monoclinic nickel gallate (NiGa<sub>2</sub>O<sub>4</sub>) (P2<sub>1</sub>/m) by r2SCAN+U -> maximum magnetic moment on an individual atom 1.66 Bohr magnetons, saturation magnetization 0.00 T, min(E<sub>non</sub>-FM) − E<sub>FM</sub> -73 meV per magnetic atom
Ag8ZnAl7O16 (R-3m) by r2SCAN meta-GGA -> rigidity modulus 57 GPa, Young's modulus (Y) 155 GPa
orthorhombic LaRuOsSi<sub>2</sub> (lanthanum ruthenium osmium silicide) (Cmme) by r2SCAN meta-GGA -> formation energy from the elements -0.85 eV per atom
angelellite (Fe4O3(AsO4)2) (P-1) by HSE06 hybrid DFT -> calculated energy band gap 3.41 eV
ScSiTe3 (R-3) by HSE06+D3 -> cell volume per atom 28.2 Å3/atom
Zr3O2 (R-3c) by r2SCAN meta-GGA -> rigidity modulus 109 GPa, Young's modulus (Y) 274 GPa
NaFe12As6 (P-31m) by r2SCAN meta-GGA -> net spin moment 1.61 Bohr magnetons per atom
rhombohedral AuScO<sub>2</sub> (gold scandium oxide) (R-3m) by HSE06 hybrid DFT -> calculated energy band gap 2.95 eV
rhombohedral Bi<sub>3</sub>CsK<sub>3</sub>LaS<sub>8</sub> (R-3m) by r2SCAN+rVV10 -> bulk elastic modulus 43 GPa
monoclinic MgNd<sub>2</sub>O<sub>6</sub>Si (P2<sub>1</sub>/c) by HSE06 hybrid DFT (remark: 4f levels left out) -> calculated smallest direct gap 5.42 eV, calculated band gap with SOC 5.32 eV
PbHo2Te4 (Pnma) by r2SCAN meta-GGA -> density 7.27 g/cm3, energy relative to the most stable decomposition products 38 meV/atom
Cs2Zr9C6Bi2Te2 (R-3) by r2SCAN meta-GGA -> bulk elastic modulus 47 GPa
monoclinic As<sub>4</sub>OSSn<sub>6</sub> (Cm) by r2SCAN meta-GGA -> density 6.18 g/cm3, E<sub>coh</sub> 3.30 eV per atom, DOS at E<sub>F</sub> 0.37 per eV per atom
Pt3In2 (P63/mmc), (0001) surface by the study of adsorption in HSE06+D4 (starting from r2SCAN's structures) -> H adsorption energy (HSE06+D4) -0.75 eV, S adsorption energy (HSE06+D4) -0.68 eV, ΔE_H* − ΔE_S* at the HSE06-D4 level -0.08 eV
monoclinic intermetallic Fe<sub>3</sub>Al<sub>8</sub> (C2/c), (10-1) surface plane by r2SCAN meta-GGA -> work function Φ 3.46 eV
cubic lutetium oxide by HSE06 hybrid DFT -> calculated smallest direct gap 5.36 eV, calculated band gap with SOC 5.32 eV; vs expt.: band gap 5.5 eV (optical edge)